We ran DFT (PBEsol) on L12 MnNi3 (space group Pm-3m) and found that its volume is 10.8 Å³ per atom. When MnNi3 (Pm-3m) is measured, the volume is 11.60 Å³/atom (diffraction).

When Co5Cu (space group P-62m) is calculated with DFT (PBEsol), the energy of formation is 0.06 eV per atom.

When hexagonal Y2O3 (space group P-3m1) is calculated with DFT (r2SCAN), the lattice constant a is 3.656 Å, the lattice constant c is 5.847 Å, the density is 5.542 g/cm³, the mean distance to the nearest neighbour is 2.270 Å and the shortest distance between two atoms is 2.197 Å. Measurements on Y2O3 (cubic, Ia-3) find a density of 5 g/cm³ (theoretical density, X-ray and pycnometer).

We ran DFT (PBEsol) on the (1 1 0) facet of PtNi3Al4 (space group P4/mmm) (4.1 Å thin film) and found that its work function is 4.87 eV.

When the (11-20) facet of InAlO3 (space group R3m) (9.7 Å thin film) is calculated with DFT (r2SCAN) (remark: doubtful: it includes the strain energy of another functional's geometry), the surface energy is 1.48 J/m².

When a substitutional Ce impurity at the Si site (site 1 of 4) in GeSi2N4 (space group Pm) (1 of 8 replaced) is calculated with DFT (PBEsol), the lattice constant a is 7.816 Å, the lattice constant b is 3.045 Å, the lattice constant c is 8.039 Å, the mean distance from the doped site to its 4 nearest neighbours is 2.118 Å and the change in volume per atom is 5.899 %.

When a substitutional Na impurity at the Ag site in anti-CdI2-type Ag2F (25% Na doping) is calculated with DFT (LDA), the density of states within about 0.4 eV of the Fermi level is 0.113 states/eV per atom.

When the (0 0 1) facet of Mg2ZnSi2 (space group P2/c) (13.3 Å thin film) is calculated with DFT (PBEsol), the work function is 3.72 eV.

When a substitutional C impurity at the N site (site 2 of 2) in beta-Si3N4 (1 of 16 replaced) is calculated with MACE-MPA-0 (machine-learned potential), the substitution energy is 2.80 eV.

When neutral S on the Se site in ordered Cd0.5Mg0.5S0.5Se0.5 (space group R3m) (28-atom cell, chemical potentials of the pure elements) is calculated with DFT (LDA) (remark: doubtful), the defect formation energy is -0.39 eV.

We ran DFT (LDA) on a sheet of Sn3S2Se4 (space group Cm) (2L) and found that its hole mass (harmonic mean over directions) is 0.333 m_e.

We ran MACE-MPA-0 (machine-learned potential) on Sc2B2S5O (space group C2) and found that its transverse speed of sound in a polycrystal is 3.154 km/s and its elastic Debye temperature is 407.5 K.

When the (1 1 0) facet of Al2Ru (space group Fm-3m) (10.2 Å thin film) is calculated with SCAN, the density of states within about 0.2 eV of the Fermi level is 0.424 states/eV per atom.

We ran r2SCAN+rVV10 on a sheet of BiSbTe3 (space group R3m) (2L) (remark: doubtful) and found that its ionization potential is 4.86 eV.

When the (1 0 0) facet of TiSi (space group Cmmm) (5.4 Å thin film) is calculated with DFT (PBE), the work function is 4.00 eV.

When a sheet of Hf2S3Se is calculated with rev-vdW-DF2, the electron affinity is 5.22 eV.

When Cs2SnBr3I3 (space group Fmm2) is calculated with DFT (LDA) (remark: doubtful: it includes the strain energy of another functional's geometry), the energy of formation is -1.35 eV per atom.

We ran PBE+D3(BJ) on the (11-20) facet of Zn3S2Se (space group P3m1) (7.7 Å thin film) and found that its computed band gap is 2.33 eV.

When NiAgCu2 (space group P4mm) is calculated with MACE-MPA-0 (machine-learned potential), the energy of formation is 0.11 eV per atom.

When the (1 0 0) facet of ordered Sn0.5Si0.5 (space group I-4m2) (8.0 Å thin film) is calculated with RPBE, the work function is 4.02 eV.

We ran DFT (LDA) on the (1 0 0) facet of LaRhGe3 (space group I4mm) (6.6 Å thin film) and found that its computed band gap is 0.00 eV. In the lab, bulk LaRhGe3 (I4mm) shows a band gap of 0 eV (a metal, no gap).

When a neutral Cu vacancy in γ-CuI (space group F-43m) (Cu-rich case, periodic cell with 32 atoms) is calculated with DFT (PBEsol), the defect formation energy is -0.51 eV.

When YLuAl2O6 (space group R32) is calculated with DFT (PBEsol), the density is 6.948 g/cm³, the mean distance to the nearest neighbour is 1.944 Å, the lattice constant a is 5.231 Å, the lattice constant c is 12.52 Å, the mean distance from Y to its 3 nearest neighbours is 2.212 Å and the mean distance from Lu to its 3 nearest neighbours is 2.165 Å.

When a neutral Sn interstitial in ordered ZrSnS3.5Se0.5 (space group Cm) (24-atom cell, chemical potentials of the pure elements) is calculated with r2SCAN+D3(BJ)-ATM (remark: doubtful: it includes the strain energy of another functional's geometry), the defect formation energy is -0.44 eV.

When Fe5Co (space group P-3m1) (under -0.8% of biaxial strain in the (0001) plane ({111} on the underlying cubic axes)) is calculated with AM05 (remark: doubtful), the density of states within about 0.4 eV of the Fermi level is 1.498 states/eV per atom, the spin polarisation near the Fermi level is -8.76 % and the largest spin moment on one atom is 2.181 μB.

When Sc3In2GaN6 (space group R3) is calculated with MACE-MPA-0 (machine-learned potential), the energy of formation is -0.91 eV per atom.

We ran DFT (PBEsol) on neutral Si on the Ir site in Ti3IrSi4 (space group Pm) (32-atom cell, chemical potentials of the pure elements) and found that its defect formation energy is 2.28 eV.

When the (100) surface of Cd3SSe2 (space group Imm2) (4.3 Å film) is calculated with HSE06@PBE, the ionization potential is 6.41 eV.

When a (111) film of Ru (thickness ≈ 11 Å) is calculated with DFT (PBEsol), the density of states within about 0.2 eV of the Fermi level is 1.243 states/eV per atom.

When the (0 1 0) facet of Hf2ZrMoC4 (space group C2/m) (8.1 Å thin film) is calculated with DFT (PBE), the density of states within about 0.2 eV of the Fermi level is 0.350 states/eV per atom.

We ran MACE-MPA-0+D3(BJ) (machine-learned potential) on a neutral O vacancy (site 2 of 3) in Mg3H4O5 (space group P-3m1) (48-atom cell, chemical potentials of the pure elements) and found that its defect formation energy is 4.54 eV.

We ran DFT (PBEsol) on löllingite-type RuAs2 and found that its lattice constant a is 5.433 Å, its lattice constant b is 6.171 Å, its lattice constant c is 2.966 Å, its density is 8.381 g/cm³, its mean distance to the nearest neighbour is 2.434 Å and its shortest distance between two atoms is 2.434 Å. Experiment gives it a = 5.41, b = 6.17 Å (on the paper's own axes) and a density of 8.25 g/cm³ (anduoite (marcasite type)).